crystal  space group  case  method  remark  result  measured
Dy2O3  Pbcn  (001) surface  r2SCAN meta-GGA  -  E_surf 1.4 J/m²  -
Rb4Nb9O16  Cm, No. 8  -  r2SCAN meta-GGA  -  formation energy -2.5 eV per atom  -
CaNd3Ta2N6  C2/m, No. 12  -  r2SCAN meta-GGA  -  cell volume per atom 14 A^3/atom  -
HgGeSe  P21/m, No. 11  (001) face  r²SCAN+rVV10  -  E_surf 0.3 J/m²  -
NiAs-type MoN  P63/mmc  (10-10) surface  r2SCAN meta-GGA  -  work function 4.3 eV  MoN (phase not stated): work function 5.33 eV (capacitor top electrode material)
BaLa3Ga4  Pmmn, No. 59  -  r²SCAN+rVV10, harmonic  -  min ω_opt(Γ) (r2SCAN, < 0 if imaginary) 13 1/cm; frequency of the top phonon branch at Γ at the r2SCAN level, ignoring LO-TO splitting 193 1/cm; lowest r2SCAN phonon frequency at zone-boundary points q = G/2 (negative if imaginary) 7 1/cm; softest unstable phonon frequency calculated with the r2SCAN functional (negative, or 0 if there is none) 0 1/cm; upper limit of the r2SCAN phonon spectrum 193 1/cm; centre of gravity of the r²SCAN vibrational density of states 101 1/cm  -
Ni5Zn3GaAs  Cm, No. 8  -  r²SCAN+rVV10  -  cell volume per atom 12 A^3/atom  -
Zr18SnAs9Te17  P3m1, No. 156  -  r2SCAN meta-GGA  -  formation energy -1.1 eV per atom  -
TlSbSe2  C2/m, No. 12  -  r²SCAN+rVV10  -  cell volume per atom 28 A^3/atom  TlSbSe2 (Cmmm): volume 28.21 Å³/atom (diffraction)
CdIn2Zr2S8  Imm2, No. 44  (121) face  r2SCAN meta-GGA  -  E_surf 0.4 J/m²  -
Ba4Tb8Rh12Ir11  P2/m, No. 10  -  r2SCAN meta-GGA  -  compression modulus 132 GPa  -
ordered LiMg0.3Zn0.7N  P-4m2, No. 115  vacant nitrogen site (Va(N))  a hydrogen-like model (on r²SCAN's band mass)  a hydrogen-like estimate  donor ionisation energy E_C − E_D calculated with HSE06 0.02 eV  -
germanium arsenide  P63/m, No. 176  indium substituting for germanium (In(Ge))  the study of a defect (r²SCAN, against HSE06's band edges)  -  formation energy of the defect with the Fermi level at mid-gap, under growth conditions that favour it 0.88 eV  -
Sc3B2C3  Cmmm, No. 65  -  r2SCAN meta-GGA  -  cell volume per atom 11 A^3/atom  -
LaBiAl2O6  R3, No. 146  -  r2SCAN meta-GGA  -  formation energy -2.9 eV per atom  -
Na6WN4  P42/nmc  -  r2SCAN meta-GGA  -  shear modulus μ 42 GPa; Young's modulus of elasticity 101 GPa  -